EAM (force field) predicts that WMo2 (space group P-1) has a volume of 15.8 Å³ per atom.
r²SCAN gives BaZnO2 (space group P3_121, #152) (-3% uniaxial strain along [1-100]) a volume of 16.6 Å³ per atom. In the lab, unstrained BaZnO2 (P3121) shows a volume of 17.00 Å³/atom (diffraction).
r2SCAN+SOC predicts that NaScCdH6 (space group P-6, #174) has a volume of 9.9 Å³ per atom.
PBEsol gives RhPdCuAl (space group F-43m, #216) (at 6 GPa) a volume of 12.7 Å³ per atom.
r²SCAN predicts that geikielite (MgTiO3) (space group R-3) (+3% biaxial strain in the (11-20) plane) has a volume of 10.6 Å³ per atom. Experiment gives unstrained MgTiO3 (R-3) a volume of 10.25 Å³/atom (diffraction).
rev-vdW-DF2 predicts that β-MoB (space group Cmcm) has a volume of 10.3 Å³ per atom. As measured, MoB (I41/amd) has a volume of 10.23 Å³/atom (diffraction).
r2SCAN-L gives ZrSiO4 (space group I41/amd) (-1% biaxial strain in the (110) plane) a volume of 10.9 Å³ per atom. Experiment gives unstrained ZrSiO4 (I41/amd) a volume of 10.86 Å³/atom (diffraction).
SevenNet-0 (machine-learned potential) gives Ba2MgTe2I2 (space group I4/mmm) a volume of 40.7 Å³ per atom.
PBEsol predicts that WMo2Pt (space group P4/mmm, #123) has a volume of 15.2 Å³ per atom.
PBEsol predicts that SnSi3 (space group P-4m2, #115) has a volume of 23.2 Å³ per atom.
PBEsol gives CaZnGa6 (space group P4/mmm, #123) a volume of 18.3 Å³ per atom.
PBEsol predicts that CrMo2Pt6Zn3 (space group Cmmm, #65) (remark: not the ground state) has a volume of 14.2 Å³ per atom.
PBEsol predicts that Ag2MnZrSe4 (space group Fmm2, #42) has a volume of 25.7 Å³ per atom.
HSE12 predicts that Ti2ZnGa (space group I4/mmm, #139) has a volume of 15.4 Å³ per atom.
r2SCAN+SOC predicts that RbCsNa2SeS (space group Imm2, #44) has a volume of 30.8 Å³ per atom.
PBEsol predicts that W2AlC (space group P6_3/mmc, #194) has a volume of 13.1 Å³ per atom.
PBEsol gives Cu2GaAlSe4 (space group I-4, #82) a volume of 21.4 Å³ per atom.
optB88-vdW predicts that CdZnGe2Bi4 (space group I-4, #82) (-4.5% biaxial strain in the (001) plane) has a volume of 34.1 Å³ per atom.
r²SCAN predicts that TiW (space group Cmmm) has a volume of 16.0 Å³ per atom.
r2SCAN+rVV10 predicts that TiTaZrAl5 (space group P4/mmm) has a volume of 16.6 Å³ per atom.
r²SCAN predicts that Sn8S3Se4Te (space group R3m, #160) has a volume of 27.4 Å³ per atom.
MACE-MPA-0 (machine-learned potential) gives Ca2CuAuO4 (space group P4/mmm) a volume of 14.4 Å³ per atom.
r²SCAN predicts that LiTlCl2 (space group Cmcm, #63) has a volume of 25.7 Å³ per atom.
PBEsol predicts that Ca2AlNO2 (space group Cmc21) has a volume of 14.5 Å³ per atom.